DFT (PBEsol) gives ZnSn2CuO4 (P4mm) a magnetization M of 0.00 μB per atom.
SevenNet-l3i5 (machine-learned potential) predicts that FeInGaO4 (R3m) (remark: not the ground state) has a lowest optical phonon frequency at Γ (imaginary shown as negative) of 80.76 1/cm.
DFT (PBE) predicts that K4BiAsO5 (Amm2) has a volume per atom of 22.6 Å³/atom.
optB86b-vdW gives diamond (carbon) a G_Hill of 514.9 GPa, a Young's modulus (Voigt–Reuss–Hill average) of 1108 GPa, an elastic stiffness constant C11 of 1046 GPa, an elastic stiffness constant C12 of 130.9 GPa and an elastic stiffness constant C44 of 557.2 GPa. In experiments on it, the shear modulus is 535.7 GPa (295 K, Voigt-Reuss-Hill average of measured elastic constants), the Young's modulus is 1200 GPa (diamond, natural diamond), the C11 is 1076 GPa (diamond, 300 K), the C12 is 124 GPa (diamond, single crystal, 298 K, adiabatic) and the C44 is 550 GPa (diamond).
DFT (PBEsol) gives TiGa2 (P6/mmm) a magnetization M of 0.13 μB per atom.
HSE06@PBE gives LaLuY2O6 (Pm) a theoretical bandgap energy of 5.77 eV.
PBE+U gives CdVF5 (Cmcm) a ΔEf of -2.90 eV atom⁻¹.
revTPSS gives ordered InSb0.75P0.25 (P-43m) (remark: doubtful: it includes the strain energy of another functional's geometry) a ΔEf of -0.03 eV atom⁻¹.
DFT (PBE) predicts that ordered Mg0.75Zn0.25S0.5Se0.5 (I4/mmm) (+1.5% axial strain in the [100] direction) (remark: doubtful: the gap is so narrow that the bands may be inverted) has a hole effective mass mh* harmonically averaged over directions of 0.419 m_e.
GFN1-xTB (tight binding) predicts that Ga2InN3 (P-3m1) (+2% axial strain in the [11-20] direction) has a volume per atom of 12.1 Å³/atom.
DFT (PBE) predicts that Ni2CuSn (Amm2) (external pressure of 3 GPa) has a longest Cu bond length in the first coordination shell of 2.847 Å and a dilatation ΔV/V of -1.937 %.
DFT (LDA) gives Ta5As4 (I4/m) (remark: doubtful: it includes the strain energy of another functional's geometry) a ΔEf of -0.54 eV atom⁻¹.
MS2 predicts that LaYH6O6 (P-6) has a volume per atom of 9.3 Å³/atom.
PBE+D3(BJ) gives Cs2NaAlCl6 (Fm-3m) ((001)-plane biaxial strain: -3%, cell clamped out of plane) a strain energy of 10.93 meV per atom and an average in-plane stress (tensile positive) of -2.183 GPa.
DFT (PBEsol) predicts that BVO4 (I-4) (+1.6% strain along [110], no Poisson relaxation) has a hole effective mass mh* harmonically averaged over directions of 2.120 m_e, a strain energy of 0.232 meV per atom and a σ (uniaxial, tension positive) of 0.589 GPa.
DFT (PBEsol) gives matlockite (PbFCl) (P4/nmm) ((100)-plane biaxial strain: -1%) a lowest optical phonon frequency at Γ (imaginary shown as negative) of 45.23 1/cm, a mean high-frequency relative permittivity of 4.828 and a mean long-wavelength refractive index of 2.197. In the lab, unstrained PbFCl (matlockite, P4/nmm) shows a refractive index of 2.1 (at 589 nm).
PET-OMAD-S (machine-learned potential) predicts that InGaPAs (R3m) (remark: without LO-TO splitting) has a highest Γ-point phonon frequency of 336 1/cm.
SevenNet-0 (machine-learned potential) predicts that Ba4ZnCdSn2 (R-3m) has a lowest optical phonon frequency at Γ (imaginary shown as negative) of 25.05 1/cm.
DFT (PBEsol) gives ScCu3In2O6 (C2/m) (+1% uniaxial strain along [010]) a volume per atom of 13.4 Å³/atom.
AM05 gives M-yttrium orthotantalate a theoretical bandgap energy of 3.96 eV. Experimentally, it has an optical gap of 5.0 eV (single crystal, absorption edge from Tauc plots of polarized transmittance).
PET-OMat-S (machine-learned potential) predicts that RuSbAs (Pmn21) has a ΔEf of -0.26 eV atom⁻¹.
DFT (PBEsol) predicts that ordered Ga1.5Al1.5NAs2 (P3m1) has a ΔEf of -0.27 eV atom⁻¹.
RPBE predicts that ordered Cd0.5Zn0.5O (Pmc21) (+2% axial strain in the [001] direction) has a strain energy of 1.763 meV per atom and a σ (uniaxial, tension positive) of 2.000 GPa.
DFT (LDA) gives Rb4Ca3CdCl12 (Im-3m) (+1.5% strain along [001], no Poisson relaxation) an average nearest-neighbor distance of 2.803 Å, a min. Cd–1NN distance of 2.554 Å and a longest Cd bond length in the first coordination shell of 2.598 Å.
DFT (PBEsol) predicts that a sheet of Sb4SSe5 has an EA of 4.90 eV.
SCAN predicts that GeSe (P63/mmc) (remark: doubtful: it includes the strain energy of another functional's geometry) has a ΔEf of -0.09 eV atom⁻¹. In experiments on GeSe (Pnma), the formation enthalpy is -50.3 kJ/mol, or -0.26066 eV/atom (298.15 K).
DFT (r2SCAN) gives Al5BN6 (P3m1) a cell length a of 3.032 Å, a c-axis length of 14.62 Å, a volumetric mass density of 3.278 g/cm3, an average nearest-neighbor distance of 1.801 Å, a min. N–1NN distance of 1.513 Å and a longest N bond length in the first coordination shell of 1.902 Å.
PW91 predicts that a sheet of PtS2 (on the lattice of PtSe2) has an EA of 4.86 eV.
DFT (PBEsol) gives a two-dimensional crystal of InSbTe3 (+2% uniaxial strain along the shortest lattice vector) (remark: doubtful) an EA of 4.51 eV.
DFT (PBEsol) gives ordered In0.5Ga0.25Al0.25P (R3m) (external pressure of 2 GPa) a volume per atom of 22.2 Å³/atom.
WC gives zinc monoselenide ((001)-plane biaxial strain: +3%, cell clamped out of plane) a theoretical bandgap energy of 0.91 eV. In the lab, unstrained ZnSe (F-43m) shows a band gap of 2.6 eV (300 K).
PET-MAD-S 1.6 (machine-learned potential) predicts that Nb2CuAl (Pmmm) has a volume per atom of 15.6 Å³/atom.